Simulation summary

At the PET-OMat-S (machine-learned potential) level, ordered WS0.5Se1.5 in P-6m2, #187 (remark: doubtful: it includes the strain energy of another functional's geometry) shows an E − E(P-3m1 order, 20% unlike pairs) of 3.000 meV per atom.
At the SCAN level, TaVS5 in Pm, #6 shows a magnetic moment of 0.01 μB/atom.
Measurements on Si0.5Ge0.5 (diamond-type random alloy, Fd-3m) find a highest zone-centre phonon of 490 cm⁻¹ (film, 300 K, Raman scattering). At the r2SCAN level, wurtzite SiGe in P63mc (+1% uniaxial strain along [1-100]) (remark: without LO-TO splitting) shows a highest-frequency Γ mode without LO–TO splitting of 411 cm⁻¹.
At the PBE+D3(BJ) level, a 2D slab of CdInAlO4 shows a calculated direct gap Eg,dir of 0.270 eV.
According to r2SCAN, Sr2RhO4 (distrontium rhodate) in I4/mmm, #139 has a magnetic moment of 0.16 μB/atom.
In the lab, unstrained GaN (P63mc) shows a volume of 11.52 Å³/atom (diffraction). According to PBE, cubic gallium(III) nitride (under uniaxial strain of +0.75% in the [001] direction) has an atomic volume of 11.8 A^3/atom.
At the HSE06@PBE level, BaSrHfSnO6 in F-43m, #216 (under uniaxial strain of +1.5% in the [110] direction) shows a calculated band-gap energy of 5.81 eV.
At the rev-vdW-DF2 level, PbSiCSn in P3m1 (at 2 GPa) shows a volume change of -3.067 %.
According to SevenNet-0+D3(BJ) (machine-learned potential), ordered LuGa0.5Al0.5O3 in R3, #146 has a lowest zone-center optical phonon frequency (negative if imaginary) of 135.3 cm⁻¹.
At the r2SCAN level, LuBa2Cu3O6 in P4/mmm, #123 (under uniaxial strain of +1.6% in the [001] direction) shows a calculated band-gap energy of 0.00 eV.
In the lab, unstrained Mg2Sn (antifluorite, Fm-3m) shows a highest zone-centre phonon of 221 cm⁻¹ (ceramic, 300 K, Raman spectroscopy). According to PBE, antifluorite dimagnesium stannide in Fm-3m, #225 ([001], [110] shear strain component = +4.5%) (remark: without LO-TO splitting) has a highest-frequency Γ mode without LO–TO splitting of 212 cm⁻¹.
According to PBEsol, HfZrO4 in P-4m2 (+1.6% biaxial strain in the (110) plane) has a unit-cell parameter a of 3.586 Å, a lattice constant c of 5.237 Å, a crystal density of 8.230 g/cm^3, a mean nearest-neighbour (NN) spacing of 2.066 Å, a d_min(Hf–first shell) of 2.060 Å and a longest Hf bond length in the first coordination shell of 2.060 Å.